DFT results

[r2SCAN] NiPtV (Imm2, #44): total magnetic moment per atom = 0.00 μB/atom
[r2SCAN+rVV10] NaPt2S3 (R-3m, #166): ΔE_f = -0.70 eV per atom
[r2SCAN+rVV10] HgIn2Te4 (C2/m, #12): atomic volume = 34.8 Å³/atom; vs measured: HgIn2Te4 (I-4): volume = 33.81 Å³/atom (diffraction)
[r2SCAN] Mg2N8VZr4 (I4/mmm, #139): ΔE_f = -1.52 eV per atom